Computed values

Mg3Ni4Pd2Sb3 [Imm2] / MACE-MPA-0 (machine-learned potential) / shear modulus (Hill average): 27.42 GPa / Young's modulus (Hill average): 75.74 GPa / highest zone-centre vibration of the computed cell: 256.5 cm⁻¹ / energy of mixing from MgPd2Sb and MgNi2Sb in the Fm-3m structure: 17.83 meV/atom / Poisson's ratio (Hill average): 0.381 / longitudinal speed of sound in a polycrystal: 4.283 km/s
cubic boron monoselenide [Fm-3m] / LDA / density of states within about 0.2 eV of the Fermi level: 0.270 states/eV per atom / mean Fermi velocity: 14.22 10⁵ m/s
tetragonal BaMnRhP2 [I-4m2] / MACE-MPA-0 (machine-learned potential) / shear modulus (Hill average): 36.87 GPa / Young's modulus (Hill average): 92.55 GPa / elastic constant C11: 141.8 GPa / elastic constant C12: 34.80 GPa / elastic constant C13: 44.26 GPa / elastic constant C33: 67.50 GPa
antiperovskite Mn3PtN / PBEsol (remark: not the ground state) / lowest optical phonon at the zone centre (negative if imaginary): 144.2 cm⁻¹
HgAl2 [Fm-3m] / r2SCAN / volume: 20 Å³ per atom
orthorhombic ScGa2AlN4 [Cmmm] / WC (remark: doubtful) / hole mass (harmonic mean over directions): 0.660 m_e
cubic SnPtGe [F-43m] / PET-OMAD-S (machine-learned potential) / lowest optical phonon at the zone centre (negative if imaginary): 130.4 cm⁻¹
Ba4Cl3FAt4 [I-42m] / rev-vdW-DF2 / formation energy: -2.5 eV per atom
double perovskite Ba2ScNbO6 / DD-r²SCANH / calculated band gap: 4.9 eV
orthorhombic NaLiBeS2 [Ima2] / r2SCAN (remark: doubtful: the cell and its end members may not have kept one structure) / energy of mixing from Na2BeS2 and Li2BeS2 in the Ibam structure: 23.03 meV/atom
monoclinic Ga4Te3Se [Pm], +3% shear, axes [100] and [010] / rVV10 / energy relative to the unstrained cell: 2.157 meV/atom / shear stress: 0.763 GPa
orthorhombic Ti3CN2 [Immm] / PBEsol / phonon-limited resistivity at 300 K: 14 μΩ cm
rhombohedral zinc silicon nitride [R3m] / PBEsol / lowest optical phonon at the zone centre (negative if imaginary): 163.5 cm⁻¹
orthorhombic MgCdZn2O4 [Pmm2] / LDA (remark: doubtful) / hole mass (harmonic mean over directions): 0.606 m_e
monoclinic LiCu2VSeS3 [Cm] / PBEsol / formation energy: -0.8 eV per atom
cubic dimagnesium silicide [Fm-3m], (110) biaxial strain, ε = +1% / SevenNet-0+D3(BJ) (machine-learned potential) / energy relative to the unstrained cell: 1.282 meV/atom / mean in-plane stress, positive in tension: 0.978 GPa
Ba4CuAuO4Cl2 [C2/m] / SevenNet-0 (machine-learned potential) / shear modulus (Hill average): 14.71 GPa / Young's modulus (Hill average): 39.99 GPa / highest zone-centre vibration of the computed cell: 607.3 cm⁻¹ / energy of mixing from Ba2AuO2Cl and Ba2CuO2Cl in the R-3m structure: -1.255 meV/atom / Poisson's ratio (Hill average): 0.359 / longitudinal speed of sound in a polycrystal: 3.664 km/s
trigonal Ga2B4As3Sb3 [P3m1] / rMGGAC / calculated smallest direct gap: 0.853 eV
tetragonal ZrAgIn2 [P4/mmm] / PBEsol / calculated band gap: 0.0 eV
monoclinic Ti4MoWC4 [Pm], (001) biaxial strain, ε = -0.75% / HSE06 / volume: 11 Å³ per atom
cubic aluminium monotelluride [Fm-3m], [001] axis strained by +1.5%, remaining dimensions unchanged / PBEsol / lowest optical phonon at the zone centre (negative if imaginary): 117.8 cm⁻¹
tetragonal Ti3Mo2Al [P4/mmm] / HSE06 (remark: without LO-TO splitting) / highest zone-center phonon: 324 cm⁻¹
wurtzite carborundum, -4.5% [0001] uniaxial strain / mBEEF / volume: 10 Å³ per atom; vs measured: unstrained SiC (P63mc): volume = 10.34 Å³/atom (diffraction)
trigonal Hf4VS6Se4 [P3m1] / PBEsol+DMFT / largest lasting moment of a d shell in the paramagnet: 1.130 μB / largest instantaneous moment of a d shell: 2.005 μB / mass enhancement of the quasiparticles: 2.078